* Pb<sub>2</sub>BiNbO<sub>6</sub> [No. 123]: DFT (PBE) average DOS within approximately ±0.2 eV of the Fermi level 0.220 states/eV per atom
* Sr<sub>2</sub>NbTiO<sub>6</sub> [No. 87]: DFT (r2SCAN) average DOS within approximately ±0.2 eV of the Fermi level 0.223 states/eV per atom
* ordered Cd<sub>0.8</sub>Hg<sub>0.2</sub>Te [No. 44]: DFT (PBEsol) volumetric mass density 6.249 g/cc, mean nearest-neighbour (NN) spacing 2.810 Å, unit-cell parameter a 4.602 Å, unit-cell edge length b 22.96 Å, c lattice constant 6.480 Å, average nearest-neighbor distance at the 4-coordinate Te site 2.812 Å
* FeZnSSe [No. 8], biaxially strained by +0.8% in the (001) plane: CHGNet 0.3.0 (machine-learned potential) (remark: doubtful) strain energy per atom 0.253 meV/atom, mean in-plane stress σ<sub>∥</sub> (positive = tensile) 0.227 GPa
* Sc<sub>5</sub>InN<sub>6</sub> [No. 123]: DFT (PBE) theoretical band gap 0.16 eV
* ordered LiTa<sub>0.5</sub>Nb<sub>0.5</sub>O<sub>3</sub> [No. 5], uniaxial [010] strain of -1%: DFT (PBEsol) strain energy per atom 0.740 meV/atom, longitudinal stress in uniaxial tension (+) or compression (−) -1.588 GPa
* Rb<sub>4</sub>SnS<sub>4</sub> [No. 215]: PET-MAD-S 1.6 (machine-learned potential) G<sub>VRH</sub> 10.70 GPa, E<sub>VRH</sub> 26.56 GPa, c<sub>11</sub> 37.91 GPa, c<sub>12</sub> 6.70 GPa, c<sub>44</sub> 8.28 GPa
* ordered Sn<sub>0.375</sub>Ge<sub>0.625</sub> [No. 6]: DFT (r2SCAN) theoretical band gap 0.00 eV
* AlN, 2D sheet: rev-vdW-DF2 (remark: without LO-TO splitting) top zone-centre optical mode 863 cm^-1
* ordered Cd<sub>0.5</sub>Zn<sub>0.5</sub>Te [No. 156], biaxially strained by -1.6% in the (0001) plane: DFT (PBE) lowest ω<sub>opt</sub>(Γ) (< 0 if imaginary) 33.37 cm^-1
* NaSi<sub>2</sub>N<sub>3</sub> [No. 36], uniaxial [010] strain of -1.6%: DFT (PBEsol) maximum first-shell Si–neighbour separation r<sub>max</sub> 1.766 Å, average lateral strain 0.374 %
* TaNb<sub>2</sub>N<sub>3</sub> [No. 164]: MACE-MPA-0 (machine-learned potential) cell volume per atom 11.1 Å3/atom
* GdB6 [Pm-3m]: DFT (PBE) incompressibility 168 GPa [measured: bulk modulus 190 GPa (single crystal, 298 K, X-ray compression)]
* LaTiSc2O6 [I-42m]: DFT (PBE) net spin moment 0.10 μB per atom
* rutile SnO2 [P42/mnm], +3% uniaxial strain along [001], other dimensions held: DFT-LDA (remark: without LO-TO splitting) top zone-centre optical mode 719 cm^-1 [measured: unstrained SnO2 (P42/mnm): highest zone-centre phonon 781 cm⁻¹ (Raman)]
* CdF<sub>2</sub>, 2D sheet, isotropic in-plane strain of +2%: PW91 (remark: doubtful) reciprocal of the direction-averaged inverse hole effective mass 3.594 m₀
* AsSbSTe<sub>2</sub> [No. 160]: PET-MAD-S 1.6+D3(BJ) (machine-learned potential) (remark: without LO-TO splitting) top zone-centre optical mode 217 cm^-1
* HfGeO<sub>4</sub> [No. 65]: DFT (PBEsol) formation energy from the elements -2.65 eV atom⁻¹
* vacancy-ordered double perovskite Cs2SnCl6 [Fm-3m], -1.2% biaxial strain in the (001) plane: DFT (r2SCAN) strain energy per atom 0.570 meV/atom, mean in-plane stress σ<sub>∥</sub> (positive = tensile) -0.247 GPa
* TiWN [No. 157]: PET-MAD-S 1.6 (machine-learned potential) lowest ω<sub>opt</sub>(Γ) (< 0 if imaginary) 98.49 cm^-1
* B2 TiCu [Pm-3m]: MS2 avg. Fermi velocity v<sub>F</sub> 3.887 10⁵ m/s, maximum spin magnetic moment on a single atom 0.642 μB
* B2NSb [R3m]: DFT (r2SCAN) volumetric mass density 5.351 g/cc, mean nearest-neighbour (NN) spacing 1.787 Å, unit-cell parameter a 3.252 Å, c lattice constant 16.00 Å, average nearest-neighbor distance at the 4-coordinate N site 1.837 Å
* W2Mo2S5Se3 [P3m1]: r2SCAN+D3(BJ) lowest ω<sub>opt</sub>(Γ) (< 0 if imaginary) 18.02 cm^-1
* cubic perovskite SrRuO<sub>3</sub>: MS2 net spin moment 0.40 μB per atom [measured: SrRuO3 (orthorhombic distorted perovskite (GdFeO3 type), Pnma): saturation moment per atom 0.28 μB (high-field magnetization)]